According to DFT (r2SCAN), MnCr2O4 (space group I41/amd) has a largest local magnetic moment (spin contribution) of 4.450 μ_B.
At the HSEsol level, a sheet of V2MoReSeS7 (using the W2MoReSeS7 cell parameters) shows a largest local magnetic moment (spin contribution) of 0.748 μ_B.
According to DFT-PBEsol, CrN (chromium(III) nitride) (space group I4/mmm) has a largest local magnetic moment (spin contribution) of 2.133 μ_B. In the lab, CrN (orthorhombic antiferromagnetic, Pnma) shows an ordered moment of 2.36 μB (for Cr, neutron diffraction).
At the HSEsol level, BiFeO2S (space group P4mm) (remark: not the ground state) shows a largest local magnetic moment (spin contribution) of 3.944 μ_B.
According to DFT-PBE, SrFe2Ge2 (space group Pmmn) has a largest local magnetic moment (spin contribution) of 2.190 μ_B.
At the r2SCAN+rVV10 level, a sheet of H2FeO2 (under an in-plane biaxial strain of +1%) shows a largest local magnetic moment (spin contribution) of 3.679 μ_B.
According to PBE+U, Ni2GaPO6 (space group Cmcm) has a largest local magnetic moment (spin contribution) of 1.810 μ_B.
At the hybrid DFT (HSE06) level, BiRuAl2O6 (space group R3) shows a largest local magnetic moment (spin contribution) of 0.598 μ_B.
According to DFT-PBE, V2RhCo3 (space group P63/mmc) has a largest local magnetic moment (spin contribution) of 0.770 μ_B.
According to DFT-PBEsol, LiCrS2 (space group C2/m) ((001)-plane biaxial strain: +1.6%) has a largest local magnetic moment (spin contribution) of 2.691 μ_B, an E_strain of 3.640 meV per atom and an average in-plane normal stress (+ tensile, − compressive) of 2.537 GPa. As measured, unstrained LiCrS2 (P-3m1) has an ordered moment of 2.26 μB (powder, for Cr, neutron diffraction).
At the PBE+U level, a sheet of Cr4S3OBr4 (under an in-plane biaxial strain of +0.5%) shows a largest local magnetic moment (spin contribution) of 3.220 μ_B.
At the PBE+U level, GdRe4Si6 (space group I-42m) shows a largest local magnetic moment (spin contribution) of 6.890 μ_B.